{"formula": "orthorhombic LaYO3", "sg": "Pnma", "case": "-2.4% biaxial strain in the (001) plane", "xc": "DFT-r2SCAN", "min. optical phonon freq. at Γ (imag. as negative) [1/cm]": 44.17, "direction-averaged optical dielectric constant": 4.281, "n_avg (long-wavelength limit, mean over directions)": 2.069}
{"formula": "tetragonal Zr2TiMgC", "sg": "P4/mmm", "xc": "DFT-HSE06", "N(E) within ~0.2 eV of EF [states/eV per atom]": 0.427}
{"formula": "tetragonal Mo5Nb2Ta", "sg": "I4/mmm", "xc": "PET-OMAD-S (machine-learned potential)", "remark": "without LO-TO splitting", "ω_max(Γ) [1/cm]": 241}
{"formula": "monoclinic GaInTe2", "sg": "Cm", "xc": "DFT (LDA)", "cell volume per atom [Å^3/atom]": 27.8}
{"formula": "tetragonal Ca2RbCsSb2", "sg": "P4mm", "xc": "DFT-PBEsol", "VRH shear modulus G [GPa]": 9.44, "Hill Young's modulus EH [GPa]": 24.29, "second-order elastic constant C11 [GPa]": 38.45, "second-order elastic constant C12 [GPa]": 5.67, "second-order elastic constant C13 [GPa]": 13.25}
{"formula": "trigonal Sn2NiCo", "sg": "P-3m1", "xc": "DFT (LDA)", "N(E) within ~0.2 eV of EF [states/eV per atom]": 0.584, "mean magnitude of the group velocity on the Fermi surface [10⁵ m/s]": 5.785}
{"formula": "Ni3PdSi8", "sg": "Pm-3m", "xc": "HSEsol", "remark": "doubtful: it includes the strain energy of another functional's geometry", "NiSi2–PdSi2 mixing energy (Fm-3m endmembers as reference) [meV per atom]": 16.11}
{"formula": "hexagonal NaBC", "sg": "P63/mmc", "xc": "SCAN", "cell volume per atom [Å^3/atom]": 9.4}
{"formula": "cubic InPd2Li", "sg": "Fm-3m", "xc": "DFT-HSE06", "remark": "without LO-TO splitting", "ω_max(Γ) [1/cm]": 345}
{"formula": "BeZnSeTe", "sg": "Pmm2", "xc": "DFT-PBEsol", "remark": "without LO-TO splitting", "ω_max(Γ) [1/cm]": 489}
{"formula": "hexagonal BiBeLi", "sg": "P63mc", "xc": "HLE16", "conduction-band effective mass [m_e]": 0.32}
{"formula": "trigonal NbTaN2", "sg": "P31m", "xc": "HISS", "calculated electronic band gap [eV]": 0.00}
{"formula": "cubic PdFe7", "sg": "Im-3m", "xc": "DFT (LDA)", "magnetization M [μ_B/atom]": 2.35}
{"formula": "Zn6SeSTe4", "sg": "I222", "xc": "DFT-PBEsol", "VRH shear modulus G [GPa]": 30.69, "Hill Young's modulus EH [GPa]": 79.02, "isotropic Poisson ratio (VRH)": 0.287, "polycrystalline longitudinal elastic wave velocity vl [km s⁻¹]": 4.098, "vt (polycrystal) [km s⁻¹]": 2.239}
{"formula": "tetragonal AlZnTa", "sg": "P4/nmm", "xc": "DFT-r2SCAN", "bulk resistivity at room temperature [uOhm cm]": 21.2}
{"formula": "tetragonal SrBa2NAs", "sg": "P4/mmm", "xc": "PET-MAD-S 1.6+D3(BJ) (machine-learned potential)", "ΔEf [eV atom⁻¹]": -1.04}
{"formula": "Sn3Ge2", "sg": "Imm2", "case": "at 1 GPa", "xc": "GFN1-xTB (tight binding)", "cell volume per atom [Å^3/atom]": 29.0}
{"formula": "cubic NiMn2Cr", "sg": "Fm-3m", "case": "+1.2% biaxial strain parallel to (001)", "xc": "PET-OMat-S (machine-learned potential)", "min. optical phonon freq. at Γ (imag. as negative) [1/cm]": 192.2}
{"formula": "In2CoNiSb2", "sg": "R3m", "case": "-1% biaxial strain in the (10-10) plane", "xc": "DFT-PBEsol", "remark": "without LO-TO splitting", "ω_max(Γ) [1/cm]": 207}
{"formula": "wurtzite GaAs", "xc": "DFT-PBEsol", "cell volume per atom [Å^3/atom]": 22.7, "experimental value": "GaAs (F-43m): volume = 22.59 Å³/atom (diffraction)"}
{"formula": "tetragonal Au2SrO2", "sg": "I41/amd", "xc": "DFT-PBEsol", "min. optical phonon freq. at Γ (imag. as negative) [1/cm]": -90.25}
{"formula": "ScRhNi2", "sg": "P4/mmm", "case": "on the lattice of ScRhPt2", "xc": "DFT (LDA)", "N(E) within ~0.2 eV of EF [states/eV per atom]": 1.340, "mean magnitude of the group velocity on the Fermi surface [10⁵ m/s]": 2.317, "degree of spin polarisation around EF [%]": -20.46, "largest single-site spin moment (m_max) [μB]": 0.300}
{"formula": "monoclinic ZnMgO2", "sg": "C2/m", "xc": "DFT-HSE06", "calculated direct gap Eg,dir [eV]": 4.263, "experimental value": "ZnMgO2 (alloy, P63mc): band gap = 4.5 eV (film)"}
{"formula": "zinc-blende InSb", "sg": "F-43m", "xc": "DFT-PBEsol", "cell volume per atom [Å^3/atom]": 34.6, "experimental value": "volume = 33.98 Å³/atom (diffraction)"}